We ran r²SCAN+rVV10 on Cs2NiSe16 (#133) and found that its density is 4.77 g cm⁻³, its energy relative to the most stable decomposition products is 0 meV/atom and its energy of cohesion is 2.95 eV/atom.
We ran DFT-r2SCAN on FO7Zr4 (#215) and found that its cell volume per atom is 11.2 Å3/atom.
We ran r²SCAN+rVV10 on CaIn3N4 (#215) and found that its density is 5.62 g cm⁻³, its energy relative to the most stable decomposition products is 315 meV/atom, its energy of cohesion is 3.79 eV/atom and its Fermi-level density of states is 1.09 per eV per atom.
We ran phonons alone in r²SCAN, at 300 K on O6Sc5 (#12) and found that its electron MFP at 300 K is 4.0 nm.
We ran r²SCAN+rVV10 on Cd5Cs2Sb4 (#63) and found that its bulk elastic modulus is 34 GPa.
When the (0001) surface of Ba4SrO4 (R-3m) is calculated with DFT-r2SCAN, the WF is 3.42 eV.
We ran DFT-r2SCAN on CoFe4Te4 (#25) and found that its net magnetization is 0.00 μB per atom.
We ran DFT-PBEsol on Mo7Si (#200) and found that its logarithmic average phonon frequency ω_log is 20.6 meV, its intrinsic London penetration depth is 63 nm, its superconducting coherence length in the clean limit is 23 nm, its relative spread of the superconducting gap Δ_k across the Fermi surface is 34 % and its λ × mean-squared phonon energy is 445 meV².
When FeMg4O5 (#87) is calculated with r²SCAN+U, the shear modulus is 118 GPa and the Young's modulus of elasticity is 286 GPa.
When ScTe (R-3m) is calculated with r²SCAN+rVV10, the cell volume per atom is 25.2 Å3/atom. In experiments on ScTe (P63/mmc), the volume is 24.71 Å³/atom (293 K, diffraction).
When AlLa3Te6 (#36) is calculated with DFT-r2SCAN, the bulk elastic modulus is 38 GPa.
When the (001) surface of HfO12V4 (#60) is calculated with DFT-r2SCAN, the valence band maximum below the vacuum level is 8.78 eV.
When ZnAl2GeN4 (I-42m) is calculated with DFT-HSE06, the net magnetization is 0.00 μB per atom.
When F3OW (#19) is calculated with r²SCAN+U, the shear modulus is 27 GPa and the Young's modulus of elasticity is 65 GPa.
We ran isotropic Eliashberg theory in r²SCAN on Pd4Si (#65) and found that its isotropic Eliashberg T_c is 0.0 K.
When InSe3Si (#148) is calculated with rev-vdW-DF2, the density is 5.02 g cm⁻³ and the energy relative to the most stable decomposition products is -48 meV/atom.
We ran DFT-HSE06 on Bi3LuSr3 (#62) and found that its calculated band gap is 1.50 eV.
When OPb (#146) is calculated with Meep, on r²SCAN with the gap of HSE06, the 248 nm extinction ratio as a wire-grid polarizer is 36.3 dB and the 248 nm transmittance as a wire-grid polarizer is 44 %.
When rock-salt PSn (#225) is calculated with DFT-r2SCAN, the Fermi-level density of states is 0.304 per eV per atom.
We ran r²SCAN+rVV10, from the Fermi surface on In2NaS3 (#71) and found that its directionally averaged Drude plasma energy is 3.69 eV.
When the (001) surface of P4PtSi (#14) is calculated with DFT-r2SCAN, the surface formation energy is 1.05 J m⁻².
We ran r²SCAN with the gap of HSE06, with independent particles on Ba2Fe4OS5 (P21) and found that its optical constant k of the film at 193 nm is 1.15 and its film refractive index at 193 nm is 2.21.
When Ir2SbSn (#26) is calculated with DFT-r2SCAN, the formation enthalpy is -0.27 eV/atom.
When AlLiN4W2 (#58) (carriers: holes) is calculated with DFT-HSE06, the m_h* in the lightest direction (HSE06) is 0.30 m₀, the HSE06 hole effective mass along the heaviest direction is 0.97 m₀, the assured DOS mass m_d* for holes from HSE06 is 0.44 m₀, the valence band complexity factor N_v*K* from HSE06 is 1.2, the assured hole complexity factor calculated with the HSE06 hybrid functional is 1.2 and the minimum vertical separation between the two highest valence bands near the VBM (HSE06) is 0.91 eV.